DFT results

- GaGe2SbS5, nanosheet: r2SCAN theoretical minimum vertical band gap 0.876 eV
- GeSn5N8 in I-4: LDA (remark: doubtful) ΔHf 0.03 eV/atom
- La2CoGeO6 in P4/mmm, no. 123: MACE-MPA-0 (machine-learned potential) lowest ω_opt(Γ) (< 0 if imaginary) -35.27 1/cm
- HgFeAl4Se8 in F-43m, no. 216, +2.25% biaxial strain parallel to (001), zero out-of-plane strain: PBEsol average nearest-neighbor distance ⟨dNN⟩ 2.537 Å, shortest Hg–neighbor distance in the first coordination shell 2.616 Å, largest Hg–ligand distance in the first coordination shell 2.616 Å
- GeZrO4 in Cmmm, -1% uniaxial strain along [010]: PBEsol lowest ω_opt(Γ) (< 0 if imaginary) 115.8 1/cm, ⟨ε∞⟩ 4.930, long-wavelength index of refraction (isotropic average) 2.220
- FeNi3B2 in Fmm2, no. 42, +1% [010] uniaxial strain: PET-OMat-S (machine-learned potential) (remark: not the ground state) strain energy Es 0.829 meV/atom, uniaxial stress (+ tensile, − compressive) 2.862 GPa
- Ge3S2Se in P-3m1: PBEsol mass per unit volume 5.038 g/cc, average nearest-neighbor distance ⟨dNN⟩ 2.694 Å, lattice parameter along the a axis 3.831 Å, lattice parameter c 9.361 Å, average distance from the Ge site to its 6 nearest neighbors 2.707 Å
- CoSe in P6_3/mmc, no. 194, pressurized to 2 GPa: vdW-DF-C09 electronic DOS in a window of about ±0.2 eV centered on the Fermi energy 1.023 states/eV per atom, average band velocity magnitude at EF 3.045 10⁵ m/s
- ordered Cd0.25Zn0.75O in P3m1, no. 156: PBE+D3 theoretical minimum vertical band gap 0.285 eV; vs experiment: Cd0.25Zn0.75O (alloy, P63mc): band gap 2.46 eV (film, near-band-edge luminescence)
- Na3Mn2O4 in Fddd, no. 70: PBE+U largest on-site spin moment 4.250 μ_B
- kieserite-type MgH2SeO5 in C2/c, +3% uniaxial strain along [010], other dimensions held: PBE strain energy Es 2.040 meV/atom, uniaxial stress (+ tensile, − compressive) 2.290 GPa
- Ga3AlO6 in R3: PBE ΔHf -2.11 eV/atom